DFT results

crystal, space group, case, method, remark, result, observed
Y-Ru-Ir compound Y₄RuIr, C2/c, "Pd replacing Ir, on 1 of 4 sublattice sites", r2SCAN, -, density of states N(E) averaged over approximately EF ± 0.4 eV 0.804 states/eV per atom, -
AlB2P2As, P21, "neutral As-on-P antisite (next to 4 B), 48-atom cell, from the pure elements", LDA, doubtful: it includes the strain energy of another functional's geometry, formation energy 0.38 eV, -
Y2Ir2O7, Fd-3m, -, r2SCAN, -, lattice constant a 10.16 angstrom, "a = 10.245 Å (pyrochlore, polycrystal, 298 K, powder XRD Rietveld)"
scandium iridium chromium oxide Sc₂IrCrO₈, Cmmm, "Cl replacing O (next to 1 Cr and 2 Sc), 12.5% Cl doping", HSE06, doubtful, total spin magnetic moment of the cell 0.000 μB; maximum site-projected spin moment 2.183 μB, -
W₃GeSi₅, -, "(110)-oriented film, around 9 angstroms thick, outermost germanium swapped out for platinum", r2SCAN, -, theoretical energy band gap 0.00 eV, -
In₄N₃As, Cm, "Al replacing In (next to 4 N), on 1 of 16 sublattice sites", r2SCAN, -, lattice constant a 13.68 angstrom; lattice constant b 3.677 angstrom; lattice parameter c 6.417 angstrom; average distance from the impurity site to the 4 nearest atoms 2.038 angstrom; change in cell volume per atom -2.259 %, -
indium gallium aluminum antimonide In₃GaAlSb₅, Imm2, "(100) facet, 4.5 Å thick film", LDA, -, electron affinity χ 3.94 eV, -
B2 RhIn, -, -, LAK, -, V/N 17.4 Å^3/atom, volume 16.32 Å³/atom (diffraction)
MnC₆N₆H₈O₂, C2/m, -, HSE06, -, theoretical largest eigenvalue gap in the neighborhood of the Fermi level 4.946 eV; theoretical E_LUMO − E_HOMO 4.946 eV; maximum site-projected spin moment 4.429 μB, -
Ga₃AlP₂As₂, Cmm2, "neutral Ga-on-As antisite defect, periodic cell with 32 atoms", r2SCAN, "doubtful: the moment doesn't fit the electron count, so bands are partly filled on this k-mesh", total spin magnetic moment of the cell 0.889 μB; maximum site-projected spin moment 0.137 μB, -
barium iridium palladium oxide BaIrPdO₆, P312, "neutral interstitial Ba, periodic cell with 27 atoms", r²SCAN-L, -, total spin magnetic moment of the cell 7 μB; maximum site-projected spin moment 1.084 μB, -
cobalt silicide Co₃Si, I4/mmm, "(100) facet, 7.1 Å thick film", EV93, -, WF 4.19 eV, -
lapieite (CuNiSbS₃), -, "(010) facet, 3.7 Å thick film", vdW-DF2, -, ionisation energy 5.49 eV, -
barium scandium palladium antimonide Ba₂ScPd₄Sb₃, P-4m2, -, AM05, doubtful: it includes the strain energy of another functional's geometry, formation energy -0.83 eV per atom, -
Sr₂Cu₂SiGe₃, Pm, -, PBEsol, -, density of states N(E) averaged over approximately EF ± 0.4 eV 0.340 states/eV per atom; ΔE_mix vs. Cmcm SrCuSi₂ and Cmcm SrCuGe₂ 4.787 meV/atom, -
HPb₂PF₁₀, P-1, "Sb replacing Pb, on 1 of 4 sublattice sites", MS0, -, total spin magnetic moment of the cell 0.999 μB, -
La6NbO12, R-3, -, r²SCAN+D3(BJ)-ATM, -, formation energy -3.51 eV per atom, -
strontium silver arsenide SrAg₆As₂, P4/mmm, "neutral Sr vacancy, periodic cell with 36 atoms", r2SCAN, -, mean outward relaxation of the nearest neighbours around the defect -0.037 angstrom; largest displacement of a host atom 0.056 angstrom, -
chromium aluminum selenide CrAlSe₃, Cmc2₁, -, HSE06, doubtful: it includes the strain energy of another functional's geometry, formation energy -0.94 eV per atom, -
Cd5B3O9F, Cm, "neutral O vacancy (site 1 of 5), 36-atom cell", HSEsol, -, theoretical largest eigenvalue gap in the neighborhood of the Fermi level 2.661 eV; theoretical E_LUMO − E_HOMO 2.661 eV, -
U₂SbN₂, I4/mmm, -, PBEsol, -, density of states N(E) averaged over approximately EF ± 0.2 eV 1.602 states/eV per atom; spin polarization near EF 98.06 %; maximum site-projected spin moment 1.166 μB, -
Y-Pd-Ag compound Y₄Pd₂Ag, R-3m, "(10-11) facet, 8.4 Å thick film", r2SCAN, -, average nearest-neighbor distance 2.809 angstrom; distance between the top and bottom atomic planes of the slab 6.906 angstrom; shortest nearest-neighbor distance 2.664 angstrom, -
MgSnGe2O6, R3, "sheet, 1 layer", r²SCAN+rVV10, doubtful, ionisation energy 6.22 eV, -
Co₂TeO₃Cl₂, -, 2D slab, r²SCAN-L, -, ionisation energy 6.48 eV, -